{"formula": "NaAlPb2O6", "sg": "R3", "xc": "SCAN", "V/N [Å³/atom]": 12.1}
{"formula": "ScNb2Zn", "sg": "P4/mmm", "xc": "PET-OMat-S (machine-learned potential)", "V/N [Å³/atom]": 18.2}
{"formula": "ZrSn2", "sg": "Fddd", "xc": "SCAN", "V/N [Å³/atom]": 22.5}
{"formula": "D022 TaAl3", "case": "under biaxial strain of +2% in the (001) plane", "experiment": "unstrained TaAl3 (I4/mmm): volume 15.75 Å³/atom (293 K, diffraction)", "xc": "PBEsol", "V/N [Å³/atom]": 16.1}
{"formula": "Ta2TiB6", "sg": "P6/mmm", "xc": "mBEEF", "V/N [Å³/atom]": 8.8}
{"formula": "NiAs-type TiAs", "case": "external pressure of 6 GPa", "xc": "optB88-vdW", "V/N [Å³/atom]": 17.0}
{"formula": "PoSe2", "sg": "C2/m", "xc": "HSE06+D3(BJ)", "V/N [Å³/atom]": 27.1}
{"formula": "ordered Al0.75Ga0.25N", "sg": "P-43m", "xc": "MS0", "V/N [Å³/atom]": 10.6}
{"formula": "Bi2O2ClI", "sg": "P4mm", "xc": "mBEEF", "V/N [Å³/atom]": 23.5}
{"formula": "Fe2Bi2O7", "sg": "C2/m", "xc": "vdW-DF-cx", "V/N [Å³/atom]": 15.3}
{"formula": "Cs2RbNbSe3Te", "sg": "Cm", "xc": "MACE-MPA-0 (machine-learned potential)", "V/N [Å³/atom]": 42.3}
{"formula": "Sb2S2Te", "sg": "R-3m", "xc": "rev-vdW-DF2", "V/N [Å³/atom]": 26.9}
{"formula": "Ti3TeSe5", "sg": "P31m", "xc": "rVV10", "V/N [Å³/atom]": 23.5}
{"formula": "Sc2N", "sg": "P63mc", "xc": "PBEsol", "V/N [Å³/atom]": 15.7}
{"formula": "Ca3SSe2", "sg": "Immm", "xc": "SCAN+rVV10", "V/N [Å³/atom]": 25.0}
{"formula": "MnP", "sg": "Cmcm", "experiment": "MnP (Pnma): volume 12.34 Å³/atom (diffraction)", "xc": "TM", "remark": "doubtful: the cell isn't fully relaxed", "V/N [Å³/atom]": 11.1}
{"formula": "La5YIn2N2", "sg": "I4/mmm", "xc": "WC", "V/N [Å³/atom]": 25.7}
{"formula": "CaMg2Zn3", "sg": "P4/mmm", "xc": "PET-OMAD-S (machine-learned potential)", "V/N [Å³/atom]": 19.2}
{"formula": "Hf4Ni", "sg": "I4/m", "case": "external pressure of 6 GPa", "xc": "SevenNet-0 (machine-learned potential)", "V/N [Å³/atom]": 18.8}
{"formula": "SrRh2Sn2", "sg": "Fmmm", "xc": "r²SCAN", "V/N [Å³/atom]": 22.7}
{"formula": "ErWO4", "sg": "Cmmm", "xc": "PET-OMat-S (machine-learned potential)", "V/N [Å³/atom]": 13.3}
{"formula": "half-Heusler ZrRhBi", "case": "under biaxial strain of +2% in the (001) plane", "xc": "PBEsol", "V/N [Å³/atom]": 21.9}
{"formula": "Hf3NbCN3", "sg": "Amm2", "xc": "HSE06", "V/N [Å³/atom]": 11.5}
{"formula": "PdRhIn2", "sg": "Fm-3m", "xc": "PBEsol", "V/N [Å³/atom]": 16.7}
{"formula": "MgGa2SnN4", "sg": "I-42m", "xc": "r2SCAN+rVV10", "V/N [Å³/atom]": 12.5}
{"formula": "InGa4AlSb6", "sg": "P3m1", "xc": "PBEsol", "V/N [Å³/atom]": 29.6}
{"formula": "Au2In", "sg": "I4/mmm", "xc": "AM05", "V/N [Å³/atom]": 18.7}
{"formula": "ordered ZnS0.5Te0.5", "sg": "P3m1", "case": "under biaxial strain of -2.4% in the (11-20) plane", "xc": "HISS", "V/N [Å³/atom]": 23.2}
{"formula": "TaWPd2", "sg": "P4mm", "xc": "PBEsol", "V/N [Å³/atom]": 15.6}
{"formula": "Sr2Pd2Ag", "sg": "Immm", "xc": "HSE06", "V/N [Å³/atom]": 25.0}
{"formula": "CaInGeH", "sg": "P3m1", "xc": "HSE06", "V/N [Å³/atom]": 20.5}
{"formula": "Sc2ZrN3", "sg": "Immm", "xc": "HSE12s", "V/N [Å³/atom]": 11.4}